{"compound": "brownmillerite Co2O5Sr2", "space_group": "#46", "lab value": "ordered moment = 3.12 μB (for Co, give or take 0.13, the larger of two, on the octahedral site, at 10 K, by neutron diffraction, on a powder)", "method": "GGA-PBE", "Co spin moment [μ_B]": 2.42, "O spin moment [μ_B]": 0.33}
{"compound": "tetragonal dicobalt boride", "space_group": "#140", "lab value": "ordered moment = 0.8 μB (tetragonal CuAl2-type, for Co)", "method": "MS2", "Co spin moment [μ_B]": 1.31}